{"compound": "SnHg4Se4Te", "space_group": "I-4m2, No. 119", "method": "MACE-MPA-0 (machine-learned potential)", "remark": "without LO-TO splitting", "ω_max(Γ) [cm⁻¹]": 136}
{"compound": "ScNb2B6", "space_group": "P6/mmm, No. 191", "method": "GGA-PBEsol", "remark": "without LO-TO splitting", "ω_max(Γ) [cm⁻¹]": 833}
{"compound": "cadmium gallate", "space_group": "Fd-3m, No. 227", "system": "on the lattice of CdIn2O4", "method": "r²SCAN+D3(BJ)", "remark": "without LO-TO splitting", "ω_max(Γ) [cm⁻¹]": 561}
{"compound": "Mo8CrW", "space_group": "P-1, No. 2", "method": "r²SCAN", "remark": "without LO-TO splitting", "ω_max(Γ) [cm⁻¹]": 274}
{"compound": "TiMoGeC3", "space_group": "P3m1, No. 156", "method": "r²SCAN", "remark": "without LO-TO splitting", "ω_max(Γ) [cm⁻¹]": 766}
{"compound": "Cu2La2Sb2N", "space_group": "I4/mmm, No. 139", "method": "HSE", "remark": "without LO-TO splitting", "ω_max(Γ) [cm⁻¹]": 566}
{"compound": "IrSF", "space_group": "P3m1, No. 156", "system": "at 4 GPa", "method": "vdW-DF-C09", "remark": "without LO-TO splitting", "ω_max(Γ) [cm⁻¹]": 476}
{"compound": "TeSe2", "space_group": "C2, No. 5", "method": "r²SCAN+D3(BJ)", "remark": "without LO-TO splitting", "ω_max(Γ) [cm⁻¹]": 198}
{"compound": "MgPd2Cu", "space_group": "P4/mmm", "method": "GGA-PBEsol", "remark": "without LO-TO splitting", "ω_max(Γ) [cm⁻¹]": 291}
{"compound": "IrCo2GeSi2", "space_group": "P4mm, No. 99", "method": "r²SCAN", "remark": "without LO-TO splitting", "ω_max(Γ) [cm⁻¹]": 394}
{"compound": "Nb6TaZn", "space_group": "I4/mmm, No. 139", "method": "GGA-PBEsol", "remark": "without LO-TO splitting", "ω_max(Γ) [cm⁻¹]": 221}
{"compound": "ScAlGe", "space_group": "I4/mmm, No. 139", "method": "PET-OMat-S (machine-learned potential)", "remark": "without LO-TO splitting", "ω_max(Γ) [cm⁻¹]": 304}
{"compound": "LaIn2BiTe4", "space_group": "P2/m, No. 10", "system": "+1.2% biaxial strain in the (001) plane", "method": "LDA", "remark": "without LO-TO splitting", "ω_max(Γ) [cm⁻¹]": 137}
{"compound": "KNa2CuO2", "space_group": "I4/mmm, No. 139", "method": "GGA-PBEsol", "remark": "without LO-TO splitting", "ω_max(Γ) [cm⁻¹]": 634}
{"compound": "Zr2RuSi2", "space_group": "P4/mbm", "method": "GGA-PBEsol", "remark": "without LO-TO splitting", "ω_max(Γ) [cm⁻¹]": 449}
{"compound": "indium phosphate", "space_group": "C222_1, No. 20", "method": "GGA-PBEsol", "remark": "without LO-TO splitting", "ω_max(Γ) [cm⁻¹]": 1105}
{"compound": "boron nitride", "space_group": "P-6m2, No. 187", "system": "+0.5% uniaxial strain along [0001]", "method": "vdW-DF-cx", "remark": "without LO-TO splitting", "ω_max(Γ) [cm⁻¹]": 1386, "observed": "unstrained BN (hexagonal, AA' stacking, P63/mmc): highest zone-centre phonon = 1366 cm⁻¹ (Raman spectroscopy)"}
{"compound": "ZrPtNiGa", "space_group": "P-6m2, No. 187", "method": "PET-OMat-S (machine-learned potential)", "remark": "without LO-TO splitting", "ω_max(Γ) [cm⁻¹]": 220}
{"compound": "VN2S6", "space_group": "R3, No. 146", "system": "+1.5% biaxial strain in the (0001) plane", "method": "rVV10", "remark": "without LO-TO splitting", "ω_max(Γ) [cm⁻¹]": 686}
{"compound": "La2Rh4NiPdB2", "space_group": "I4/mmm, No. 139", "system": "+3% uniaxial strain along [001]", "method": "MACE-MPA-0 (machine-learned potential)", "remark": "without LO-TO splitting", "ω_max(Γ) [cm⁻¹]": 524}
{"compound": "CuZnGaSe3", "space_group": "Cm, No. 8", "method": "r²SCAN", "remark": "without LO-TO splitting", "ω_max(Γ) [cm⁻¹]": 263}
{"compound": "NaHf2N3", "space_group": "P-3m1, No. 164", "method": "BLYP", "remark": "without LO-TO splitting", "ω_max(Γ) [cm⁻¹]": 617}
{"compound": "Li4Sr3SnSiN6", "space_group": "Cm", "method": "r²SCAN", "remark": "without LO-TO splitting", "ω_max(Γ) [cm⁻¹]": 798}
{"compound": "Na4Ta3NbO12", "space_group": "Im-3m, No. 229", "method": "SevenNet-0 (machine-learned potential)", "remark": "without LO-TO splitting", "ω_max(Γ) [cm⁻¹]": 907}
{"compound": "Ta2GaC", "space_group": "R3m", "method": "PET-MAD-S 1.6 (machine-learned potential)", "remark": "without LO-TO splitting", "ω_max(Γ) [cm⁻¹]": 605}
{"compound": "La2AlSbTe6", "space_group": "Cm, No. 8", "method": "r²SCAN+D3(BJ)", "remark": "without LO-TO splitting", "ω_max(Γ) [cm⁻¹]": 286}
{"compound": "Ta3S2", "space_group": "I4/mmm, No. 139", "method": "rev-vdW-DF2", "remark": "without LO-TO splitting", "ω_max(Γ) [cm⁻¹]": 304}
{"compound": "VTiCN", "space_group": "R3m", "system": "at 5 GPa", "method": "GGA-PBEsol", "remark": "without LO-TO splitting", "ω_max(Γ) [cm⁻¹]": 730}
{"compound": "TaTiFe4", "space_group": "F-43m, No. 216", "method": "SevenNet-0 (machine-learned potential)", "remark": "without LO-TO splitting", "ω_max(Γ) [cm⁻¹]": 328}
{"compound": "hafnium trisulfide", "space_group": "P2_1/m, No. 11", "method": "HSE06+D3", "remark": "without LO-TO splitting", "ω_max(Γ) [cm⁻¹]": 554, "observed": "highest zone-centre phonon = 524 cm⁻¹ (298 K, Ag mode, Raman)"}
{"compound": "Sc2CuAgSn2S6", "space_group": "Cm, No. 8", "system": "+2% uniaxial strain along [100]", "method": "r²SCAN", "remark": "without LO-TO splitting", "ω_max(Γ) [cm⁻¹]": 353}
{"compound": "BeCuInSe3", "space_group": "Cm, No. 8", "method": "GGA-PBEsol", "remark": "without LO-TO splitting", "ω_max(Γ) [cm⁻¹]": 509}